Computed values

| compound | symmetry | case | method | volume [Å³ per atom] | measured |
|---|---|---|---|---|---|
| moganite (SiO₂) | - | +3% equibiaxial strain in (100) | r2SCAN+rVV10 | 12.8 | unstrained SiO2 (C2/c): volume = 12.67 Å³/atom (298 K, diffraction) |
| KNa₂ZnH₅ | Immm, no. 71 | -0.5% equibiaxial strain in (001) | DFT (r2SCAN) | 12.8 | - |
| Rh₃As₂ | P3̄m1, no. 164 | - | hybrid DFT (HSE06) | 15.3 | - |
| Ba₂AgCu | R3m, no. 160 | - | hybrid DFT (HSE06) | 40.3 | - |